First-principles data

At the DFT (PBEsol) level, rutile GeO2 (P42/mnm) (at 8 GPa) shows an average electron effective mass of 0.25 m_0.
According to DFT (PBEsol), IrCu (Pmmn) has a Poisson's ratio (Voigt–Reuss–Hill average) of 0.329, an aggregate compressional wave velocity V_P of 4.773 km/s, a polycrystalline transverse sound velocity of 2.407 km/s and a Debye temperature derived from elastic moduli of 341.6 K.
According to HSE06@PBE, MgZnO2 (P3m1) has a calculated smallest direct gap of 3.588 eV. Experiment gives MgZnO2 (alloy, P63mc) a band gap of 4.5 eV (film).
According to mBJ, MgZn2Se2Te (P3m1) (on the lattice of CdZn2Se2Te) has a hole effective mass (harmonic mean over directions) of 0.387 m_0.
At the PET-OMat-S (machine-learned potential) level, low quartz (SiO2) (+2% biaxial strain in the (0001) plane) shows a cell volume per atom of 13.7 Å3/atom. As measured, unstrained SiO2 (P3221) has a volume of 12.55 Å³/atom (diffraction).
According to DFT (PBEsol), La2BiSb (P4/mmm) has a B_0 of 55 GPa.
At the DFT (PBEsol) level, Mg3ZnO4 (Pm-3m) shows a theoretical density of 4.439 g/cm^3, an average nearest-neighbor distance of 2.115 angstrom, a cell parameter a of 4.230 angstrom, an average distance between Mg and its 6 nearest neighbours of 2.115 angstrom and an average distance between Zn and its 6 nearest neighbours of 2.115 angstrom.
At the optB86b-vdW level, rock-salt SrSe (Fm-3m) (+1.5% uniaxial strain along [001]) shows a cell volume per atom of 30.7 Å3/atom. As measured, unstrained SrSe (Fm-3m) has a volume of 30.23 Å³/atom (diffraction).